Simulation summary

formula  space group  system  experimental value  method  result
rhombohedral TaS2 (tantalum disulfide)  No. 166  -  TaS2 (Fmm2): volume = 35.06 Å³/atom (diffraction)  BEEF-vdW  mean atomic volume 21 Å³ per atom
tetragonal intermetallic MgZrCd  No. 129  -  -  r2SCAN  C33 84.04 GPa; C44 59.33 GPa; longitudinal sound velocity v_l (polycrystalline) 4.453 km s⁻¹
rhombohedral intermetallic Sc4PtNi2Al  No. 166  -  -  r2SCAN  C33 166.8 GPa; C44 38.78 GPa; ν (Hill average) 0.336; longitudinal sound velocity v_l (polycrystalline) 5.145 km s⁻¹; polycrystalline transverse sound velocity 2.560 km s⁻¹; Debye temperature from elastic constants 331.2 K
tetragonal U3Si (triuranium silicide)  No. 139  relaxed from Fmmm  -  PET-OMat-S (machine-learned potential)  C44 100.7 GPa; ν (Hill average) 0.210; longitudinal sound velocity v_l (polycrystalline) 3.978 km s⁻¹; polycrystalline transverse sound velocity 2.412 km s⁻¹; Debye temperature from elastic constants 296.9 K